First-principles data

Calculations on SnSiO4 (P2_1/c) (+2% [100] uniaxial strain) with HSE06@PBE yield a computed minimum vertical band gap of 3.871 eV.
Calculations on galena (PbS) with LDA (VWN) yield a computed minimum vertical band gap of 0.179 eV. Experiment gives it a smallest direct gap of 0.41 eV (rocksalt, 300 K).
Calculations on beta-quartz SiO2 with SCAN yield a computed minimum vertical band gap of 6.246 eV. When SiO2 (P42/mnm) is measured, the optical gap is 8.75 eV (single crystal, 290 K, optical absorption threshold).
Calculations on SnGe2SiO8 (Pmmm) ((001)-plane biaxial strain: +1.5%, cell clamped out of plane) with PBEsol yield a computed minimum vertical band gap of 0.916 eV.
With HSE06@PBE, we obtain for HfO2 (C2/m) ((100)-plane biaxial strain: +1.6%, cell clamped out of plane) a computed minimum vertical band gap of 6.965 eV. In the lab, unstrained HfO2 (monoclinic, P21/c) shows a smallest direct gap of 5.61 eV (powder, 300 K, diffuse reflectance).
With PBEsol, we obtain for alpha-LiAlO2 (-1.5% [0001] uniaxial strain) a computed minimum vertical band gap of 6.371 eV.
Calculations on ZnSiN2 (P3m1) with B3LYP yield a computed minimum vertical band gap of 2.344 eV.
With PBEsol, we obtain for θ-Al2O3 (C2/m) ((001) biaxial strain, ε = +1.6%) a computed minimum vertical band gap of 4.508 eV. Experimentally, unstrained Al2O3 (α (sapphire), R-3c) has a band gap of 8.8 eV.
Calculations on Ge3Si (P3m1) ((0001) biaxial strain, ε = -1.2%) with PBE0 (remark: doubtful: the step to a band edge, which was taken from another method's bands, may not hold here) yield a computed minimum vertical band gap of 1.581 eV.
Calculations on Li8S3O (Pm-3m) with PBEsol+D3(BJ) yield a computed minimum vertical band gap of 2.996 eV.
Calculations on Ta3VO10 (Amm2) with r2SCAN yield a computed minimum vertical band gap of 2.188 eV.
Calculations on cubic LaAlO3 (Pm-3m) with r2SCAN yield a computed minimum vertical band gap of 4.074 eV. Experiment gives LaAlO3 (R-3c) a band gap of 5.6 eV (single crystal, optical measurement).
With HSE06, we obtain for B2NP (P-6m2) (P = 2 GPa) a computed minimum vertical band gap of 0.744 eV.
With HSE06@PBE, we obtain for Sr2GaTaO6 (I4/m) (-3% uniaxial strain along [001]) a computed minimum vertical band gap of 5.996 eV.
With PBE0, we obtain for Cs2PbSnBr6 (P4/mmm) ((110) biaxial strain, ε = +1.2%) a computed minimum vertical band gap of 2.498 eV.
Calculations on KNaCl2 (P-3m1) (+1.5% biaxial strain in the (0001) plane) with PBE yield a computed minimum vertical band gap of 4.871 eV.
Calculations on Pb2SSe (Amm2) with PBE0@PBE yield a computed minimum vertical band gap of 1.912 eV. Experiment gives PbS0.5Se0.5 (alloy, Fm-3m) a band gap of 0.33 eV (300 K).
Calculations on InGa2Al2P5 (Cm) with r2SCAN yield a computed minimum vertical band gap of 2.148 eV.
With GW (G₀W₀@PBEsol), we obtain for CuCl (F-43m) (lattice fixed to that of CuBr) a computed minimum vertical band gap of 1.220 eV. Measurements on unstrained CuCl (F-43m) find a band gap of 3.4 eV (direct).
With r2SCAN, we obtain for SnWO5 (Pmn2_1) ((010) biaxial strain, ε = -3%) a computed minimum vertical band gap of 1.525 eV.
Calculations on WMoSe2Te2 (P3m1) with PBE0 yield a computed minimum vertical band gap of 2.412 eV.
Calculations on Sr2MgSn2O7 (P-42_1m) with HSE03 yield a computed minimum vertical band gap of 3.696 eV.
With HSE03, we obtain for ScGe2SbTe5 (P3m1) a computed minimum vertical band gap of 0.599 eV.
Calculations on BiOI (Pnma) with HSE06@PBE yield a computed minimum vertical band gap of 2.946 eV. When BiOI (P4/nmm) is measured, the smallest direct gap is 1.94 eV (298 K, optical absorption).
Calculations on InGaS2 (P6_3mc) with PBE+D3(BJ) yield a computed minimum vertical band gap of 0.996 eV.
Calculations on KBiHf2O6 (P4/mmm) with HSE06@PBE yield a computed minimum vertical band gap of 4.314 eV.
Calculations on Ca3Al2N4 (C2/c) (-1% [001] uniaxial strain) with HSE06@PBE yield a computed minimum vertical band gap of 3.950 eV.
Calculations on AgPO2H2 (C2/m) with LDA yield a computed minimum vertical band gap of 2.476 eV.
Calculations on Ca2SbTaO6 (I4/m) with PBE yield a computed minimum vertical band gap of 1.662 eV.
Calculations on NaLiClI (R3m) (at 2 GPa) with PBE yield a computed minimum vertical band gap of 3.372 eV.
Calculations on Al2SeS (Pmn2_1) (uniaxial [001] strain of +1%, laterally clamped) with GW (G₀W₀@PBE) yield a computed minimum vertical band gap of 2.686 eV.
Calculations on CaZnAsF (P-6m2) (at 6 GPa) with PBE0@PBE yield a computed minimum vertical band gap of 3.469 eV.